{"formula": "H₂O₇Ti₃", "sg": "C2/m", "case": "using the r2SCAN-rVV10 relaxed structure", "xc": "an optimally tuned hybrid", "calculated minimum direct band gap [eV]": 5.74, "experimental value": "H2O7Ti3 (layered trititanate, C2/m): band gap 3.65 eV (nanostructure, UV-vis diffuse reflectance)"}
{"formula": "BaIn₂La₂S₇", "sg": "Pbam", "case": "using the r²SCAN-relaxed structure", "xc": "B3LYP", "calculated minimum direct band gap [eV]": 2.59}
{"formula": "NbF5", "sg": "C2/m", "xc": "BEEF-vdW", "calculated minimum direct band gap [eV]": 4.86}
{"formula": "NaSb", "sg": "P21/c", "case": "on the r2SCAN+rVV10 structure", "xc": "LAK", "calculated minimum direct band gap [eV]": 0.98, "experimental value": "band gap 0.82 eV"}
{"formula": "Ca2AlNbO6", "sg": "P21/c", "xc": "HSEsol", "calculated minimum direct band gap [eV]": 5.29}
{"formula": "monoclinic Ag₃O₄V", "case": "using the r²SCAN-relaxed structure", "xc": "HSE06 with spin-orbit coupling", "calculated minimum direct band gap [eV]": 2.43}
{"formula": "cubic Cl₃CsPb", "xc": "r2SCAN, corrected for spin-orbit coupling", "calculated minimum direct band gap [eV]": 1.17}
{"formula": "BSb", "sg": "F-43m", "xc": "B3LYP", "calculated minimum direct band gap [eV]": 3.55}
{"formula": "orthorhombic BeN₂Si", "xc": "SCAN", "calculated minimum direct band gap [eV]": 5.97}
{"formula": "Sn2P2Se6", "sg": "P21/c", "case": "on the r2SCAN+rVV10 structure", "xc": "PBE0", "calculated minimum direct band gap [eV]": 2.52, "experimental value": "band gap 1.73 eV (single crystal)"}
{"formula": "Br₂LaS₂Sb", "sg": "P2₁/c", "case": "using the r2SCAN-rVV10 relaxed structure", "xc": "G0W0@r2SCAN", "calculated minimum direct band gap [eV]": 3.58}
{"formula": "I₅Nb", "sg": "P1̄", "case": "using the r2SCAN-rVV10 relaxed structure", "xc": "HISS", "calculated minimum direct band gap [eV]": 1.65}
{"formula": "monazite-type O₄SeSr", "case": "using the r²SCAN-relaxed structure", "xc": "HSE06 with spin-orbit coupling", "calculated minimum direct band gap [eV]": 5.99}
{"formula": "β-GaS", "sg": "P6₃/mmc", "xc": "HSEsol", "calculated minimum direct band gap [eV]": 2.94, "experimental value": "smallest direct gap 2.92 eV (modulated reflectance at room temperature)"}
{"formula": "NaIn(TeO3)2", "sg": "Pbca", "xc": "optB86b-vdW", "calculated minimum direct band gap [eV]": 2.97}
{"formula": "α-SeSn", "sg": "Pnma", "xc": "r2SCAN, corrected for spin-orbit coupling", "calculated minimum direct band gap [eV]": 1.33, "experimental value": "smallest direct gap 1.3 eV"}
{"formula": "Cs₂Ge₃S₈Zn", "sg": "P2₁/c", "xc": "BEEF-vdW", "remark": "it relaxed far from the starting structure", "calculated minimum direct band gap [eV]": 2.20}
{"formula": "B₁₁Ba₄FO₂₀", "sg": "Cmc2₁", "case": "using the r²SCAN-relaxed structure", "xc": "r2SCAN0", "calculated minimum direct band gap [eV]": 7.74}
{"formula": "chalcopyrite LiGaTe2", "sg": "I-42d", "xc": "HSE06", "calculated minimum direct band gap [eV]": 2.57, "experimental value": "band gap 2.41 eV (chalcopyrite, single crystal, 298 K)"}
{"formula": "EuLiPSe₄", "sg": "Ama2", "case": "using the r2SCAN-rVV10 relaxed structure", "xc": "r2SCAN0", "calculated minimum direct band gap [eV]": 2.36, "experimental value": "band gap 2.0 eV"}
{"formula": "rutile F₂Fe", "xc": "OFR2", "calculated minimum direct band gap [eV]": 1.03}
{"formula": "CsDyTe₃Zn", "sg": "Cmcm", "xc": "HSEsol", "remark": "4f levels left out", "calculated minimum direct band gap [eV]": 2.02, "experimental value": "band gap 2.12 eV (approximate value)"}
{"formula": "Li₂O₃Si", "sg": "Cmc2₁", "case": "using the r²SCAN-relaxed structure", "xc": "DD-RSH-CAM", "calculated minimum direct band gap [eV]": 10.20}
{"formula": "pyrite-type MnSe2", "sg": "Pa-3", "case": "on the r2SCAN structure", "xc": "mTASK", "calculated minimum direct band gap [eV]": 1.58}